Computed values

When Ni1 Pd2 Pt1 Si4 (#6) ((100) in-plane biaxial strain of +2.4%) is calculated with PET-OMat-S (machine-learned potential), the V/N is 14.8 A^3/atom.

When ScPO4 (I-4) is calculated with r2SCAN meta-GGA (remark: doubtful), the conduction-band effective mass is 0.67 mₑ.

When As1 Pb4 (#139) (+4.5% [100]/[001] shear strain) is calculated with DFT (PBE), the average nearest-neighbor distance is 3.236 Å, the minimum first-shell coordination distance d$_{min}$ of Pb is 3.114 Å and the longest Pb–neighbour distance in the first coordination sphere is 3.801 Å.

As measured, F6 Ga1 Li1 Pd1 (P-31c) has a = 5.057, c = 9.237 Å (single crystal, single-crystal four-circle diffractometry). When F6 Ga1 Li1 Pd1 (#163) is calculated with r2SCAN meta-GGA, the cell parameter a is 5.066 Å, the lattice parameter c is 9.166 Å, the D$_{calc}$ is 4.843 g/cc and the average nearest-neighbor distance is 1.942 Å.

When a two-dimensional structure of Ga1 In2 Se3 (uniaxial ε = -1% along the shortest lattice translation) is calculated with WC, the electron affinity χ is 3.97 eV.

When unstrained Ba1 Fe1 O3 (cubic perovskite, Pm-3m) is measured, the saturation moment per atom is 0.7 μB (powder, in a saturating field, magnetisation). When Ba1 Fe1 O3 (#221) (cell parameters taken from SrFeO$_3$) is calculated with DFT-LDA, the magnetic moment is 0.68 Bohr magnetons per atom.

When Co2 Fe1 Ni4 Pt1 (#115) is calculated with EAM (force field), the G$_{VRH}$ is 64.15 GPa, the modulus of elasticity (Hill average) is 172.2 GPa, the elastic stiffness c11 is 229.8 GPa, the elastic stiffness c12 is 154.8 GPa, the elastic stiffness c13 is 163.7 GPa and the elastic stiffness c33 is 209.4 GPa.

We ran Stillinger-Weber (force field) on Cd1 Se2 Zn1 (#160) ((0001) in-plane biaxial strain of +1%) and found that its total energy per atom referenced to zero strain is 2.024 meV atom⁻¹ and its average in-plane normal stress (+ tensile, − compressive) is 1.277 GPa.

We ran MACE-MPA-0 (machine-learned potential) on Hf3V3Al6C10 (P-3m1) (-2.25% biaxial strain in the (0001) plane, other dimensions held) and found that its total energy per atom referenced to zero strain is 23.37 meV atom⁻¹ and its average in-plane normal stress (+ tensile, − compressive) is -15.62 GPa.

We ran PET-OMAD-S (machine-learned potential) on Ge6 Si5 Sn1 (#5) (remark: without LO-TO splitting) and found that its highest-frequency Γ mode without LO–TO splitting is 393 cm^-1.

We ran HSE06 hybrid DFT on Ge1 O8 Si3 (#5) and found that its calculated lowest direct band-gap energy E$_{dir}$ is 6.939 eV.

We ran DFT-LDA on Fe1 Ni2 (#65) (remark: doubtful: it includes the strain energy of another functional's geometry) and found that its E$_f$ is 0.00 eV/atom.